First-principles data

[MN12-SX] Se4TeZn5 [R3m, #160]: computed smallest direct gap = 1.395 eV
[HSE] Be2Zn2STe3 [Pmm2]: computed smallest direct gap = 2.381 eV, median energy of the optical transitions = 6.153 eV
[HSE] SSn [P63mc, #186]: computed smallest direct gap = 1.131 eV; vs expt.: SSn (orthorhombic, Pnma): smallest direct gap = 1.3 eV
[HSE] Al2F3 [C2/m, #12] (remark: doubtful): computed smallest direct gap = 0.901 eV
[r2SCAN-L] BaSiO3 [P212121]: computed smallest direct gap = 5.115 eV
[M06-SX] PbSn2Mg2Te5 [I4mm], +2% uniaxial strain along [110]: computed smallest direct gap = 1.026 eV
[HSE] BaBi2Al2O7 [R32]: computed smallest direct gap = 4.778 eV
[LDA] Ag3Ga2LaO6 [C2/m, #12], +2% strain applied along the [100] axis: computed smallest direct gap = 1.007 eV
[r2SCAN0] PbTe4Zn3 [I-42m, #121]: computed smallest direct gap = 3.018 eV
[HSE] Ag2Na2PRb2Sb [Pm, #6]: computed smallest direct gap = 1.718 eV, median energy of the optical transitions = 3.583 eV
[PBEsol+SOC] BaSe [P63/mmc]: computed smallest direct gap = 1.819 eV; vs expt.: BaSe (NaCl type, Fm-3m): smallest direct gap = 3.66 eV (single crystal, 2 K, direct gap at X point)
[rev-vdW-DF2] MoSe6W2 [P-6m2, #187], at 2 GPa: computed smallest direct gap = 1.341 eV
[LDA] O6PbSrTi2 [P4/mmm, #123], at 6 GPa: computed smallest direct gap = 2.050 eV
[LDA] pyrite-type MgTe2: computed smallest direct gap = 0.923 eV
[AM05] Ag2CaLa2Se6Sr [Pm, #6]: computed smallest direct gap = 1.275 eV
[GAM] Ba2BiInS5 [Cmc21, #36]: computed smallest direct gap = 2.155 eV
[DD-RSH-CAM] C6H13ClN2 [Cmc21, #36], at 1 GPa: computed smallest direct gap = 8.390 eV
[vdW-DF2] Sc4In2GaN7 [I4mm]: computed smallest direct gap = 0.426 eV
[MS-PBEl] BrI2K3 [Imm2, #44]: computed smallest direct gap = 4.490 eV
[HSE] HgTe [P3221, #154], -3.6% [0001] uniaxial strain, lateral dimensions fixed: computed smallest direct gap = 1.163 eV, median energy of the optical transitions = 3.547 eV, energy relative to the unstrained cell = 4.328 meV/atom, uniaxial stress, positive in tension = -1.205 GPa; vs expt.: unstrained HgTe (zincblende, F-43m): band gap = 0.0 eV (298 K, zero-gap, direct)
[GW (G₀W₀@r2SCAN)] Mg5SSeTe3 [R3m, #160]: computed smallest direct gap = 3.219 eV
[HSE] Sr2ZrTiO6 [C2/m]: computed smallest direct gap = 4.248 eV
[GW (G₀W₀@r2SCAN)] BiNbO4 [P2/c, #13]: computed smallest direct gap = 3.331 eV; vs expt.: BiNbO4 (P-1): band gap = 3.36 eV (powder, diffuse reflectance)
[CAM-B3LYP] CdHgSe4Zn2 [Pm, #6]: computed smallest direct gap = 3.796 eV